First-principles data

r2SCAN+D3(BJ) predicts that gallium(II) sulfide (GaS) (P6$_3$/mmc) (starting model isostructural with NiAs) has a volume per atom of 18 A^3/atom.

BEEF-vdW gives Si1 Zn3 (Cmmm) (cell parameters taken from Cu$_3$Si) a density of states N(E) averaged over approximately E$_F$ ± 0.2 eV of 0.295 states/eV per atom.

DFT (r2SCAN) predicts that HfO2 (Pca21) (+2% biaxial strain in the (100) plane, other dimensions held) has a ⟨d$_{NN}$⟩ of 2.083 Å, a shortest Hf nearest-neighbour distance of 2.056 Å and a maximum distance from Hf to its first-shell neighbors of 2.309 Å.

PBEsol+DMFT predicts that C15 ZrCr$_2$ (Fd$\bar{3}$m) has a highest long-lived on-site d-electron moment in the paramagnetic (PM) phase of 0.207 μB, a max. d-shell μ$_{inst}$ of 2.086 μB and a quasi-particle mass in units of the bare band mass of 1.255.

PET-OMat-S (machine-learned potential) gives Cu2SiTeS2 (Cc) a G$_H$ of 28.36 GPa, a Young's modulus E in the Hill approximation of 74.48 GPa, a highest Γ-point phonon frequency of the simulation cell of 469.3 1/cm, an enthalpy of mixing ΔH$_{mix}$ from the Imm2 end members Cu$_2$SiS$_3$ and Cu$_2$SiTe$_3$ of 57.95 meV per atom, a Poisson's ratio (Hill) of 0.313 and a longitudinal sound velocity v$_l$ (polycrystalline) of 4.707 km s⁻¹.

PET-OMAD-S (machine-learned potential) predicts that GaAl4N5 (I4/m) (+1.5% uniaxial strain along [001]) has an orientation-averaged phonon thermal conductivity at 300 K of 21.61 W/mK, an in-plane (⊥ c) lattice thermal conductivity at 300 K of 21.05 W/mK, a lattice thermal conductivity in the c direction at 300 K of 22.74 W/mK and an average lattice thermal conductivity of the isotopically pure crystal at 300 K of 21.75 W/mK.

DFT (PBEsol) gives Cs1 In2 O2 Rb1 (Cm) (remark: without LO-TO splitting) an ω$_{max}$(Γ) of 382 1/cm.

optB88-vdW predicts that gamma-titanium aluminide (P4/mmm) has a density of states N(E) averaged over approximately E$_F$ ± 0.2 eV of 0.904 states/eV per atom, a ⟨v$_F$⟩ of 3.657 10⁵ m/s, a ħω_p (directional average) of 4.779 eV, a ħω_p,ab of 4.974 eV, an unscreened plasma frequency along c of 4.362 eV and an orientation-averaged ρλ product of 9.058 10⁻¹⁶ Ω m².

DFT (PBEsol) gives ZrTi5Ga2N2 (Amm2) a B$_0$ of 162 GPa.

hybrid DFT (HSE06) gives Cd1 S3 Zn2 (Cc) a computed E$_{gap}$ of 2.8 eV.

DFT (r2SCAN) gives O2 Rb1 Sc1 (I$\bar{4}$2d) (pressure: 3 GPa) a volume per atom of 18 A^3/atom. Measurements on O2 Rb1 Sc1 (P63/mmc) at ambient pressure find a volume of 14.63 Å³/atom (diffraction).

BEEF-vdW gives Cs1 Cu3 S2 (C2/m) a volume per atom of 21 A^3/atom.

DFT (PBEsol) gives Rb2PdAuF6 (Fm-3m) (remark: doubtful: a missing or small moment may come from starting with too little spin, or none) a density of states N(E) averaged over approximately E$_F$ ± 0.2 eV of 0.292 states/eV per atom.

DFT (r2SCAN) predicts that Ba2 H7 Mn1 (Cm) has a computed E$_g$ (direct) of 1.388 eV.

DD-PBE0 predicts that As1 Cl1 Se1 (C2/m) (pressure: 4 GPa) has a computed E$_g$ (direct) of 1.790 eV.

DFT (PBEsol) gives Cs2BaSrCl6 (P4/m) a Debye characteristic temperature from elastic data of 160.2 K.

SevenNet-0 (machine-learned potential) predicts that Al3 Ga1 O12 Y4 (P$\bar{1}$) has a formation energy from the elements of -3.2 eV/atom.

DFT (PBEsol) predicts that As1 Ba2 O6 Ta1 (Fm$\bar{3}$m) has a directionally averaged hole effective mass (harmonic mean) of 0.329 m0, a G$_H$ of 76.02 GPa, a Young's modulus E in the Hill approximation of 195.5 GPa, a Poisson's ratio (Hill) of 0.286 and a longitudinal sound velocity v$_l$ (polycrystalline) of 5.849 km s⁻¹.

r2SCAN+D3(BJ)-ATM gives Cd1 Mg2 O4 Zn1 (P$\bar{4}$m2) (under uniaxial strain of +1% in the [001] direction, other dimensions fixed) a computed E$_{gap}$ of 1.8 eV.

GFN1-xTB (tight binding) gives Ge1 Si2 (I$\bar{4}$m2) (biaxially strained by -2% in the (001) plane) a computed E$_{gap}$ of 0.2 eV.

RPA@r2SCAN gives La2 O4 Zn1 (I4/mmm) a formation energy from the elements of -3.0 eV/atom.

hybrid DFT (HSE06) gives Cs2 S1 Sb2 Se1 Te2 (P1) a volume per atom of 45 A^3/atom.

DFT (PBEsol) gives Al2 Mo1 Ni1 (Fm$\bar{3}$m) (biaxially strained by +3% in the (001) plane) (remark: without LO-TO splitting) an ω$_{max}$(Γ) of 318 1/cm.

DFT (PBEsol) predicts that AuPdCuSn (I-4m2) has an orientation-averaged ρλ product of 8.610 10⁻¹⁶ Ω m², a basal-plane ρλ of 8.940 10⁻¹⁶ Ω m², a ρ$_{0λ}$ along c of 8.017 10⁻¹⁶ Ω m², a Poisson's ratio (Hill) of 0.420, a longitudinal sound velocity v$_l$ (polycrystalline) of 3.797 km s⁻¹ and a transverse wave speed c$_T$ in a polycrystalline solid of 1.413 km s⁻¹.

DFT (PBEsol) gives Lu2 N2 O3 Sc2 (Cm) a longitudinal sound velocity v$_l$ (polycrystalline) of 5.719 km s⁻¹, a transverse wave speed c$_T$ in a polycrystalline solid of 3.129 km s⁻¹ and a Debye characteristic temperature from elastic data of 439.1 K.

DFT (PBEsol) gives Cu2NiAl3 (P4/mmm) a lowest zone-center optical phonon frequency (negative if imaginary) of 121.8 1/cm, a phonon-induced electrical resistivity parallel to the basal plane at 300 K of 7.712 μΩ·cm, a c-axis resistivity due to electron-phonon scattering at 300 K of 8.611 μΩ·cm, a total EPC strength λ of 0.299 and an electron mean free path (EMFP) at 300 K of 19.12 nm.

DFT (r2SCAN) predicts that Ag1 Mg1 Pt1 Zn1 (F$\bar{4}$3m) has a density of states N(E) averaged over approximately E$_F$ ± 0.2 eV of 0.296 states/eV per atom, a ⟨v$_F$⟩ of 11.19 10⁵ m/s, a ħω_p (directional average) of 8.076 eV and an orientation-averaged ρλ product of 8.807 10⁻¹⁶ Ω m².

DFT (PBEsol) predicts that MgIrCuGa (F-43m) (remark: without LO-TO splitting) has an ω$_{max}$(Γ) of 319 1/cm.

rVV10 predicts that Bi1 C4 O6 Sb1 (Cm) has a volume per atom of 14 A^3/atom.

DFT (r2SCAN) gives C1 N1 Ti3 V1 (Imm2) a density of states N(E) averaged over approximately E$_F$ ± 0.2 eV of 0.505 states/eV per atom.

PET-OMAD-S+D3(BJ) (machine-learned potential) gives C2 Ge1 Si1 (P$\bar{6}$m2) (+1.5% uniaxial strain parallel to [1$\bar{1}$00]) a volume per atom of 14 A^3/atom.

r2SCAN+rVV10 gives Ge1 Ru1 Ti1 (P$\bar{6}$2m) a computed E$_{gap}$ of 0.0 eV.